PBE+D3(BJ) gives HfZrSnTe6 [P3m1] a mean atomic volume of 29.6 Å³ per atom.

Tersoff (force field) gives monoclinic Ge₅Si₃ [Cm, No. 8] (-3% (001) biaxial strain) a mean atomic volume of 20.7 Å³ per atom.

PBE predicts that BaSrMn2O6 [P-6m2] (no spin) has a mean atomic volume of 13.0 Å³ per atom.

PBE predicts that rhombohedral KLiTa₂O₆ [R3, No. 146] (+2.4% (0001) biaxial strain) has a mean atomic volume of 13.3 Å³ per atom.

PET-MAD-S 1.6 (machine-learned potential) gives rhombohedral ZrNbC₂ [R3̄m, No. 166] (uniaxial [0001] strain of -0.75%) a mean atomic volume of 12.0 Å³ per atom.

PET-OMat-S (machine-learned potential) gives tetragonal MoWO₆ [P4/mmm, No. 123] (+1% (001) biaxial strain) a mean atomic volume of 14.4 Å³ per atom.

PBEsol predicts that orthorhombic tridymite (SiO2) [C2221] has a mean atomic volume of 15.4 Å³ per atom. Measurements on it find a volume of 15.08 Å³/atom (diffraction).

PBEsol predicts that ZrTiSi2 [Pmc21] (+2% uniaxial strain along [001]) has a mean atomic volume of 16.2 Å³ per atom.

SevenNet-l3i5 (machine-learned potential) gives B2 ruthenium aluminide [Pm3̄m, No. 221] (uniaxial [001] strain of +2.4%) a mean atomic volume of 13.7 Å³ per atom. Experiment gives unstrained RuAl (Pm-3m) a volume of 13.39 Å³/atom (diffraction).

WC gives tetragonal Pd₄SiGe₃ [I4mm, No. 107] (uniaxial [100] strain of -1.6%) a mean atomic volume of 15.1 Å³ per atom.

PET-MAD-S 1.6 (machine-learned potential) predicts that GeSiCSn [Pmm2] has a mean atomic volume of 18.1 Å³ per atom.

LDA gives tetragonal chromium nitride [I4/mmm, No. 139] (-1.2% (001) biaxial strain) a mean atomic volume of 7.9 Å³ per atom. When unstrained CrN (Fm-3m) is measured, the volume is 8.92 Å³/atom (diffraction).

MACE-MPA-0 (machine-learned potential) gives monoclinic Ba₄InNbO₈ [C2/m, No. 12] (external pressure of 6 GPa) a mean atomic volume of 16.4 Å³ per atom.

PBEsol gives rhombohedral La₂CCl [R3̄m, No. 166] a mean atomic volume of 22.7 Å³ per atom. Measurements on it find a volume of 23.54 Å³/atom (diffraction).

PET-MAD-S 1.6 (machine-learned potential) gives trigonal Cd₃HgZn₂Te₆ [P3m1, No. 156] a mean atomic volume of 33.0 Å³ per atom.

PW91 predicts that trigonal InGa₂N₃ [P3m1, No. 156] has a mean atomic volume of 13.4 Å³ per atom.

PBEsol gives trigonal Ir₂Ni₂SiGe [P3m1, No. 156] (external pressure of 2.5 GPa) a mean atomic volume of 12.5 Å³ per atom.

PET-OMat-S (machine-learned potential) gives hexagonal TaNbN₂ [P6̄m2, No. 187] (uniaxial [112̄0] strain of +3%) a mean atomic volume of 11.2 Å³ per atom.

GFN1-xTB (tight binding) gives monoclinic Ti₃SiSe₈ [C2/m, No. 12] (-0.8% (100) biaxial strain) a mean atomic volume of 18.7 Å³ per atom.

PBEsol predicts that trigonal Ga₃As₂Sb [P3m1, No. 156] has a mean atomic volume of 24.9 Å³ per atom.

PBE+U predicts that monoclinic LiCrF₅ [P2₁/c, No. 14] has a mean atomic volume of 14.1 Å³ per atom.

PBEsol gives trigonal Cr₂NbMoN₄ [P3m1, No. 156] (+1.5% (0001) biaxial strain) a mean atomic volume of 9.3 Å³ per atom.

CHGNet 0.3.0 (machine-learned potential) predicts that rutile palladium(II) fluoride (remark: doubtful: it relaxed to a cell whose proportions differ from the given one's by over 8%) has a mean atomic volume of 13.8 Å³ per atom. Measurements on PdF2 (P42/mnm) find a volume of 13.64 Å³/atom (diffraction).

PBEsol predicts that monoclinic GeSi₂N₄ [Pm, No. 6] (uniaxial [001] strain of +0.8%) has a mean atomic volume of 11.1 Å³ per atom.